Simulation summary

extra magnesium atom in amorphous hydrogenated silicon carbide (a-SiC:H) with H content of 42%, most stable site in each amorphous cell, cell-averaged; PBEsol on r2SCAN geometries (remark: not checked against measurements; the glass is a bond-switching model); (0/2+) CTL above the VBM: 0.55 eV
adsorbed CH$_{3}$F on alpha-cristobalite SiO$_{2}$(101), 4.9 single SiOH/nm², coverage 0.61 × 10¹⁴ cm⁻², molecular state; HSE06-D3//r2SCAN+rVV10 (remark: the same calculation in r2SCAN+rVV10 missed its lab check); adsorption energy (negative if bound): -0.37 eV
amorphous In-Ga-Zn oxide (In:Ga:Zn = 3:1:2), nearest metal to an H on metal at interstitial H (charge -1); HSE06 ΔSCF on r2SCAN geometries (remark: not checked against measurements; a learned potential made the glass; some sites aren't minima in HSE06; some sites include a lasting rearrangement of the glass; most sites probably have a lower form); Ga 2p XPS BE shift variability between sites where the probed atom is Ga (1 SD, n = 4): 0.25 eV; Zn 2p XPS BE shift variability between sites where the probed atom is Zn (1 SD, n = 10): 0.27 eV
L10 NbIr; RPBE (remark: the lattice has imaginary phonons at 295 K in one or more functionals); unit-cell edge length a: 2.8877 Å; lattice parameter c: 3.9049 Å; vs measured: a = 2.85, c = 3.861 Å (diffraction)
a shorted capacitor of tetragonal (P4mm) PbZr0.5Ti0.5O3 (001) between SrO-ended SrMoO3(001) electrodes, 17 cation planes thick, ending in (Zr,Ti)O2, ordered alloy, cubic perovskite SrMoO3 strained to fit the film, abrupt single-domain model; PBEsol on r2SCAN+rVV10 geometries (remark: the same calculation in r2SCAN+rVV10 missed its lab check; carriers spilled into the film in r2SCAN+rVV10, so barriers and fields reflect a pinned band edge, not the interface; includes any change in the interface's bonding); change in electron Schottky barrier height on polarization reversal (P away from minus toward the electrode): 1.57 eV
gas-phase silylation Ti(N(CH3)2)2Cl2 + SiH4 → Ti(N(CH3)2)(SiH3)Cl2 + HN(CH3)2; r2SCAN-D4//ωB97X-D3(BJ) (remark: not checked against measurements); 298 K reaction enthalpy: 122.5 kJ/mol
In-Ga-Zn oxide (amorphous, 2:1:2 metal atomic ratio), Ga atom (bonded to 5 O; 2.40 Å from the defect) at an O vacancy holding two H (charge +2; as one H on metal and a hydroxyl; the missing O was bonded to 2 In, 1 Ga and 1 Zn; nearest metals Zn at 1.9 Å, In at 2.2 Å, Ga at 2.4 Å, In at 2.6 Å and Zn at 3.2 Å); r²SCAN (remark: not checked against measurements; a learned potential made the glass; without the cell's charged background, about 0.2 eV higher per unit of positive charge; with the core hole its sign may differ); initial-state gallium 1s core-electron binding energy minus its mean value in the film without defects: 0.32 eV; initial-state contribution to the Ga 1s binding energy shift, referenced to the same atom with no defect present: 0.37 eV
gas-phase reaction CH3CH2SH + Si(OH)(OSiH3)3 → H2O + Si(OSiH3)3(SCH2CH3), second reactant: a molecular model of a lone silanol; surface modeled: silica; transition-state theory with Eckart tunneling on ωB97M-V//ωB97X-D3(BJ) (remark: not checked against measurements); common logarithm of the limiting high-pressure reaction probability per collision at 100 °C: -27.5; common logarithm of the limiting high-pressure reaction probability per collision at 200 °C: -23.4; common logarithm of the limiting high-pressure reaction probability per collision at 300 °C: -20.6; common logarithm of the limiting high-pressure reaction probability per collision at 400 °C: -18.6